SnGe3O4 (space group I4mm) / rVV10 / volume: 16.0 Å³ per atom
Rb2HfBr4I2 (space group C2/m), under uniaxial strain of -1.2% in the [010] direction / DFT-r2SCAN / volume: 37.9 Å³ per atom
Pd2Si3 (space group P63/mmc), under uniaxial strain of +1.2% in the [0001] direction / DFT (LDA) / volume: 15.4 Å³ per atom
Ta2MoN3 (space group R32), +1% uniaxial strain along [0001] / DFT-r2SCAN / volume: 10.6 Å³ per atom
ZrTiZn (space group I4mm) / DFT (LDA) / volume: 17.0 Å³ per atom
BaHfV2O8 (space group P-3m1) / PET-MAD-S 1.6 (machine-learned potential) / volume: 16.6 Å³ per atom
Cs2RbK3TeS2Se3 (space group P1) / DFT (LDA) / volume: 34.7 Å³ per atom
MnFeInGa (space group Pmmm), under biaxial strain of -3% in the (010) plane / DFT-PBEsol (remark: doubtful: it relaxed to a cell whose proportions differ from the given one's by over 8%) / volume: 13.8 Å³ per atom
Zn2Pt5Cu (space group I4/mmm) / DFT-PBEsol / volume: 14.1 Å³ per atom
WPt2Se4Te2 (space group C2/m) / rVV10 / volume: 24.3 Å³ per atom
Pb3SnS4 (space group Amm2) / MACE-MPA-0 (machine-learned potential) / volume: 27.0 Å³ per atom
CuAlCl4 (cuprous aluminum tetrachloride) (space group I-4) / DFT-HSE06 / volume: 27.9 Å³ per atom; vs observed: CuAlCl4 (Pna21): volume = 25.06 Å³/atom (293 K, diffraction)
BaCuInSi2 (space group I-4m2) / DFT-PBEsol / volume: 20.9 Å³ per atom
rhombohedral double perovskite Ba2BiSbO6 / DFT-PBEsol / volume: 15.6 Å³ per atom; vs observed: volume = 15.66 Å³/atom (diffraction)
YCdSi (space group P-62m) / DFT-r2SCAN / volume: 21.5 Å³ per atom
BaO (barium oxide) (space group F-43m) / SevenNet-0 (machine-learned potential) / volume: 28.0 Å³ per atom
HfPdSi (space group P-6m2) / DFT (LDA) / volume: 15.6 Å³ per atom; vs observed: HfPdSi (Pnma): volume = 16.05 Å³/atom (diffraction)
TaTiHf4Si4 (space group P4/m) / DFT-r2SCAN / volume: 17.1 Å³ per atom
TiCuZn (space group P4mm) / DFT-PBEsol / volume: 13.7 Å³ per atom
zinc-blende aluminum nitride / PBEsol+D3(BJ) / volume: 10.4 Å³ per atom; vs observed: AlN (P63mc): volume = 10.43 Å³/atom (diffraction)
Na4AuIBrCl (space group P2/m), under uniaxial strain of -1.6% in the [001] direction / DFT-PBEsol / volume: 26.5 Å³ per atom
Li3Ti3Ir3SnSi2 (space group Imm2), +0.75% biaxial strain in the (100) plane / DFT-PBEsol / volume: 13.9 Å³ per atom
WPt2 (space group Immm), under uniaxial strain of -2.25% in the [100] direction / EAM (force field) / volume: 16.0 Å³ per atom
SnGe3S2Se2 (space group R3m), under biaxial strain of -0.5% in the (0001) plane / PET-OMat-S (machine-learned potential) / volume: 23.6 Å³ per atom
B6P2AsSb3 (space group P3m1) / DFT-r2SCAN / volume: 15.2 Å³ per atom
In4Co4BiSb3 (space group P-43m), under uniaxial strain of +2% in the [110] direction / DFT-PBEsol / volume: 19.6 Å³ per atom
Y4Sb2S3 (space group P-3m1) / rVV10 / volume: 27.8 Å³ per atom
B3N2P (space group Imm2), under biaxial strain of +3.6% in the (100) plane / BLYP / volume: 8.6 Å³ per atom
Ag2HgSnSTe3 (space group Cm) / DFT-PBEsol / volume: 30.3 Å³ per atom
CaSc2HfO6 (space group R-3) / BLYP / volume: 14.7 Å³ per atom
Sc2Ru2Al (space group Immm) / DFT-PBEsol / volume: 17.2 Å³ per atom
SiS2 (silicon disulfide) (space group Ibam) / DFT-PBEsol / volume: 24.2 Å³ per atom; vs observed: SiS2 (I-42d): volume = 21.34 Å³/atom (diffraction)